We ran WC on ordered Zn0.5Mg0.5 in P4/mmm and found that its mean atomic volume is 17.1 A^3/atom. We ran DFT (PBEsol) on hexagonal K3Sb (+2% biaxial strain in the (0001) plane) and found that its mean atomic volume is 43.4 A^3/atom. Experiment gives unstrained K3Sb (P63/mmc) a volume of 42.02 Å³/atom (diffraction). We ran PET-OMAD-S (machine-learned potential) on KBC7 in Amm2 and found that its arithmetic mean of the Voigt and Reuss shear moduli is 66.03 GPa, its E_Hill is 162.2 GPa, its Poisson's ratio from the Hill-averaged bulk and shear moduli is 0.228, its longitudinal wave velocity of the polycrystalline aggregate is 9.916 km s⁻¹, its polycrystalline transverse sound velocity is 5.884 km s⁻¹ and its Debye temperature from elastic wave velocities is 825.8 K. We ran HSE06@PBE on Rb2MgZnF6 in P4/mmm (+1.5% biaxial strain in the (001) plane) and found that its computed min. direct gap is 8.124 eV. When rutile WO2 in P42/mnm is calculated with SCAN, the computed electronic band gap is 0.00 eV. We ran PBE+U on TlFeHf2F11 in C2/m and found that its formation energy is -3.57 eV atom⁻¹. When YCu2GaO4 in P-3m1 (on the lattice of ScCu2GaO4) is calculated with DFT (PBEsol), the average nearest-neighbor distance is 1.858 Å and the average of the 6 shortest interatomic distances from the Y site is 2.148 Å. When a sheet of NbReS4 (+1.6% biaxial strain in its plane) is calculated with DFT (PBE), the computed electronic band gap is 0.90 eV. We ran CHGNet 0.3.0 (machine-learned potential) on Nd2CuO4 in I4/mmm (-0.75% biaxial strain in the (001) plane) and found that its mean atomic volume is 13.8 A^3/atom. When unstrained Nd2CuO4 (I4/mmm) is measured, the volume is 13.57 Å³/atom (293 K, diffraction). When TiTaSiGe in Pmmm (+2.25% biaxial strain in the (001) plane, other dimensions held) is calculated with DFT-LDA, the DOS within ~0.2 eV of E_F is 0.502 states/eV per atom. When Mo2SSe2Te in P3m1 (P3m1 order with 8% unlike pairs) is calculated with rev-vdW-DF2, the a-axis lattice constant is 3.326 Å, the unit-cell parameter c is 13.11 Å, the density is 6.733 g/cm^3 and the average nearest-neighbor distance is 2.535 Å. When RuRhAl2 in P4/mmm is calculated with MACE-MPA-0 (machine-learned potential), the min. optical phonon freq. at Γ (imag. as negative) is 137.2 cm^-1. When Ca2AsBr in P-6m2 is calculated with optB88-vdW, the formation energy is -1.56 eV atom⁻¹. When Ag2TaAsO6 in R-3 is calculated with DFT (r2SCAN), the formation energy is -1.51 eV atom⁻¹. When Sc5AlN6 in P31m is calculated with DFT (PBE), the density is 3.579 g/cm^3, the average nearest-neighbor distance is 2.061 Å, the a-axis lattice constant is 6.321 Å, the unit-cell parameter c is 4.503 Å and the average of the 4 shortest interatomic distances from the Sc site is 2.156 Å. We ran HSE06@PBE on ordered Ga0.75Al0.25As in I-42m (+1.5% biaxial strain in the (100) plane, other dimensions held) and found that its computed electronic band gap is 1.28 eV. Measurements on Ga0.75Al0.25As (alloy, F-43m) find a band gap of 1.81 eV (film, 300 K, direct, reflectivity).